Calculations on CdZn2O3 [No. 156] with MACE-MPA-0 (machine-learned potential) yield a volume of 14 Å³/atom.
With vdW-DF-C09, we obtain for LiScZr2 [No. 25] (at 6 GPa) a volume of 20 Å³/atom.
Calculations on bcc Ta with SCAN yield a volume of 18 Å³/atom. When it is measured, the volume is 18.01 Å³/atom (diffraction).
Calculations on ordered Si0.5Ge0.5 [No. 53] with DFT-PBE yield a volume of 22 Å³/atom.